Calculated properties

formula, symmetry, system, theory, remark, mean atomic volume [Å³/atom], observed
hcp Sc, P63/mmc, -, MACE-MPA-0 (machine-learned potential), -, 24.3, volume = 24.81 Å³/atom (diffraction)
Hf2ZrWN4, P2/m, -, PBEsol, -, 11.1, -
RbPbI2Br, P4/mmm, -, PET-OMat-S (machine-learned potential), -, 48.7, -
Ta2V2GeSi7, Imm2, -, r²SCAN, -, 13.9, -
TaNbC2, P-6, -, PET-OMat-S (machine-learned potential), -, 12.4, -
θ-Al2O3, C2/m, -, vdW-DF, -, 9.9, volume = 9.37 Å³/atom (diffraction)
PdCuAuAl, F-43m, under 5 GPa pressure, PBE, -, 14.6, -
zinc-blende InN, -, -, GFN1-xTB (tight binding), -, 17.4, InN (P63mc): volume = 15.39 Å³/atom (diffraction)
PtNiGeSi, Pmn21, [010] axis strained uniaxially by +3%, PET-OMat-S (machine-learned potential), -, 14.6, -
ordered MgSe0.25Te0.75, P-6m2, -, PBEsol, -, 24.4, -
Al3N2As, P3m1, -, SevenNet-l3i5 (machine-learned potential), doubtful: it relaxed to a cell whose proportions differ from the given one's by over 8%, 13.2, -
ordered Sn0.0625Ge0.5625Si0.375, P3m1, -, PET-MAD-S 1.6 (machine-learned potential), -, 22.4, -
orthorhombic NiGe, Pnma, -, LDA, -, 12.7, volume = 13.40 Å³/atom (diffraction)
AlBP2, C2/m, at 4 GPa, rev-vdW-DF2, -, 14.1, -
La2CoNi7Zn2, P-6m2, under biaxial strain of +3% in the (0001) plane, PBEsol, -, 14.8, -
PtCu2Al3, P4/mmm, -, LDA, -, 13.1, -
MgZn2O3, I-4m2, under biaxial strain of +0.5% in the (100) plane, PBE, -, 12.5, -
TiPtTe4, P2/m, at 4 GPa, LDA, -, 23.7, -
ordered GaP0.5As0.5, P3m1, -, SCAN, -, 21.6, -
RuRhNiAl3, P4mm, -, PET-OMat-S (machine-learned potential), -, 13.1, -
CuSn3O4, P4mm, under 3 GPa pressure, r²SCAN+rVV10, -, 15.2, -
ordered CdSe0.5Te0.5, R3m, under biaxial strain of -1.5% in the (0001) plane, PBE, -, 32.4, -
RuNi2Si6, P-3m1, +1.6% biaxial strain in the (0001) plane, PBEsol, -, 13.9, -
MgSi3, P-6m2, -, PBE, -, 16.5, -